formula	space group	system	method	θD from elastic constants [K]	measured
B3BiAsSb	P3m1, #156	-	DFT-PBE	434.7	-
WNbO5	Amm2, #38	-	PET-OMAD-S (machine-learned potential)	464.8	-
Li2HgGeO4	C2221	-	DFT-PBEsol	282.4	-
zinc-blende BiIn	-	-	DFT-PBE	137.2	BiIn (B10 tetragonal, P4/nmm): Debye temperature = 140 K (calorimetric, low-temperature limit)
PbSrSe2	R-3m, #166	-	DFT-PBEsol	223.1	-
fcc Ni	-	-	DFT-PBE	492.1	Debye temperature = 440 K (calorimetric, low-temperature limit)
CsCl-type RhFe	-	-	DFT-PBE	401.1	-
NiZnSn2	P-3m1	-	DFT (LDA)	301.0	-
BiSrO2I	Cmcm, #63	-	DFT-PBEsol	216.7	-
ZnSiP2	I-42d	on the lattice of ZnGeP2	DFT (r2SCAN)	508.8	unstrained ZnSiP2 (chalcopyrite, I-42d): Debye temperature = 445 K (calorimetric, 0 K value, low-temperature specific heat)
hcp Cu	-	-	MACE-MPA-0 (machine-learned potential)	335.0	Cu (Fm-3m): Debye temperature = 343 K (compiled low-temperature limit)
Al2O3	R-3, #148	-	CHGNet 0.3.0 (machine-learned potential)	811.7	Al2O3 (phase not stated): Debye temperature = 923 K
GaAs	P63/mmc, #194	-	PET-MAD-S 1.6 (machine-learned potential)	189.3	GaAs (F-43m): Debye temperature = 360 K (300 K)
ordered Sn0.6Ge0.1Si0.3	Cm, #8	-	SevenNet-0 (machine-learned potential)	191.3	-
HfSiO4	F-43m, #216	-	DFT-PBE	308.7	-
ordered Al0.5Ga0.5P	P3m1, #156	-	DFT-PBE	467.8	-
BeCd5S3Se3	P3m1, #156	-	DFT (r2SCAN)	209.7	-
MoNbC2	P4/mmm, #123	-	DFT (r2SCAN)	732.1	-
ordered AlP0.25As0.75	Amm2, #38	-	PET-MAD-S 1.6 (machine-learned potential)	412.3	-
Mo2AsP	P-6m2	-	DFT-PBEsol	529.7	-
AlHf	P4/mmm, #123	lattice parameters set to TiAl values	DFT-PBEsol	377.5	-
wurtzite AlSb	-	-	PBE+D3	283.1	AlSb (F-43m): Debye temperature = 292 K
InSc4YN6	Cm, #8	-	DFT (r2SCAN)	720.6	-
L21 MnCo2Si	-	-	DFT-PBEsol	592.2	Debye temperature = 520 K (calorimetric, low-temperature specific heat)